Calculated properties

Within DFT (PBE), MgZnTe2 [P3m1, No. 156] is found to have an average volume per atom of 32.0 Å3/atom.
MgZn2O3 [P3m1, No. 156] was studied in DFT (PBE), where its average volume per atom equals 12.3 Å3/atom.
TaC [P63/mmc, No. 194] was studied in PET-MAD-S 1.6 (machine-learned potential), where its average volume per atom equals 13.0 Å3/atom. When TaC (Fm-3m) is measured, the volume is 11.04 Å³/atom (diffraction).
Within PET-MAD-S 1.6 (machine-learned potential), AlGa5NP2As3 [Cm] is found to have an average volume per atom of 19.6 Å3/atom.
Within DFT (r2SCAN), galena (PbS) [Fm-3m] is found to have an average volume per atom of 26.6 Å3/atom. As measured, PbS (Fm-3m) has a volume of 26.15 Å³/atom (diffraction).
Ni8Ag2Cu2SnSb3 [I4/mmm] was studied in DFT (PBEsol), where its average volume per atom equals 13.5 Å3/atom.
Within PET-OMAD-S (machine-learned potential), Pb6S5Se [P-3m1] is found to have an average volume per atom of 26.2 Å3/atom.
Within MACE-MPA-0 (machine-learned potential), Al4Ta3NbO16 [Immm, No. 71] is found to have an average volume per atom of 10.6 Å3/atom.